DFT results

LDA run on CuAl₃ (space group No. 166) finished: density of states within about 0.2 eV of the Fermi level = 0.334 states/eV per atom, mean Fermi velocity = 11.27 10⁵ m/s
SCC-DFTB (tight binding) run on Ag finished: density of states within about 0.2 eV of the Fermi level = 0.338 states/eV per atom, mean Fermi velocity = 11.65 10⁵ m/s
LDA run on TiCuIrAl (space group No. 216) finished: density of states within about 0.2 eV of the Fermi level = 0.826 states/eV per atom, mean Fermi velocity = 2.745 10⁵ m/s
optB88-vdW run on AsAlNP (space group No. 25) finished: density of states within about 0.2 eV of the Fermi level = 0.200 states/eV per atom, mean Fermi velocity = 5.657 10⁵ m/s
r2SCAN run on Heusler LiIrGa₂ finished: density of states within about 0.2 eV of the Fermi level = 0.352 states/eV per atom, mean Fermi velocity = 8.758 10⁵ m/s
r2SCAN run on ordered Ta₀.₇₅Nb₀.₂₅C (space group No. 221) (remark: doubtful) finished: density of states within about 0.2 eV of the Fermi level = 0.305 states/eV per atom
PBEsol run on epsilon-TiH₂, at 12 GPa finished: density of states within about 0.2 eV of the Fermi level = 0.290 states/eV per atom, mean Fermi velocity = 2.924 10⁵ m/s, shear modulus (Hill average) = 38.55 GPa, Young's modulus (Hill average) = 108.5 GPa, elastic constant C11 = 315.7 GPa, elastic constant C12 = 139.6 GPa
LDA run on Y₂C (space group No. 166), +3% biaxial strain in the (0001) plane finished: density of states within about 0.2 eV of the Fermi level = 1.042 states/eV per atom, mean Fermi velocity = 2.012 10⁵ m/s, energy relative to the unstrained cell = 23.62 meV/atom, mean in-plane stress, positive in tension = 5.329 GPa
PBE run on NbRu₂Ir (space group No. 123) finished: density of states within about 0.2 eV of the Fermi level = 0.913 states/eV per atom, mean Fermi velocity = 4.830 10⁵ m/s
PBE run on Ni₂Ga₃ (space group No. 164) finished: density of states within about 0.2 eV of the Fermi level = 0.288 states/eV per atom
r2SCAN run on CsCl-type SiRu (space group Pm-3m) finished: density of states within about 0.2 eV of the Fermi level = 0.134 states/eV per atom
r2SCAN run on B2 YRh finished: density of states within about 0.2 eV of the Fermi level = 0.496 states/eV per atom, mean Fermi velocity = 5.244 10⁵ m/s, resistivity times mean free path, ρλ (mean over directions) = 14.44 10⁻¹⁶ Ω m²
PBEsol run on Ga2PSb (space group R-3m), on the lattice of In2PSb finished: density of states within about 0.2 eV of the Fermi level = 0.530 states/eV per atom, mean Fermi velocity = 7.858 10⁵ m/s, Drude plasma energy (mean over directions) = 6.678 eV, Drude plasma energy (in the basal plane) = 6.893 eV, Drude plasma energy (along c) = 6.225 eV, resistivity times mean free path, ρλ (mean over directions) = 10.45 10⁻¹⁶ Ω m²
optB86b-vdW run on NaTl-type LiZn (space group No. 227) finished: density of states within about 0.2 eV of the Fermi level = 0.312 states/eV per atom, mean Fermi velocity = 9.967 10⁵ m/s, shear modulus (Hill average) = 26.95 GPa, Young's modulus (Hill average) = 67.18 GPa, elastic constant C11 = 59.19 GPa, elastic constant C12 = 36.60 GPa
PBEsol run on L11 PtCu (space group R-3m), +2% biaxial strain in the (0001) plane (remark: doubtful) finished: density of states within about 0.2 eV of the Fermi level = 0.471 states/eV per atom, energy relative to the unstrained cell = 12.66 meV/atom
optB86b-vdW run on δ-HfN, +2% uniaxial strain along [001] finished: density of states within about 0.2 eV of the Fermi level = 0.311 states/eV per atom, mean Fermi velocity = 10.56 10⁵ m/s, Drude plasma energy (mean over directions) = 9.121 eV, Drude plasma energy (in the basal plane) = 9.212 eV, Drude plasma energy (along c) = 8.938 eV, resistivity times mean free path, ρλ (mean over directions) = 6.633 10⁻¹⁶ Ω m² [experiment: HfN (Fm-3m): plasma energy = 8.01 eV (film, 295 K, Drude-Lorentz fit to published optical spectra), plasma energy = 7.3 eV (film, 295 K, Drude-Lorentz fit to published optical spectra)]
SCAN run on B1 ZrC, at 4 GPa finished: density of states within about 0.2 eV of the Fermi level = 0.133 states/eV per atom
MS2 run on beta′-AgCd finished: density of states within about 0.2 eV of the Fermi level = 0.251 states/eV per atom, mean Fermi velocity = 15.41 10⁵ m/s
LDA run on TaN (space group No. 189), at 6 GPa finished: density of states within about 0.2 eV of the Fermi level = 0.093 states/eV per atom
r2SCAN run on Hf₂ZrTiN₄ (space group No. 99) finished: density of states within about 0.2 eV of the Fermi level = 0.355 states/eV per atom
vdW-DF2 run on D022 TaAl3 (space group I4/mmm) finished: density of states within about 0.2 eV of the Fermi level = 0.146 states/eV per atom
RPBE run on IrCuAl4 (space group I422) finished: density of states within about 0.2 eV of the Fermi level = 0.363 states/eV per atom
WC run on beta-tin Si (space group No. 141) finished: density of states within about 0.2 eV of the Fermi level = 0.354 states/eV per atom, mean Fermi velocity = 12.54 10⁵ m/s
PBE run on A15 Nb₃Sb, -2.4% uniaxial strain along [001] (remark: doubtful) finished: density of states within about 0.2 eV of the Fermi level = 0.477 states/eV per atom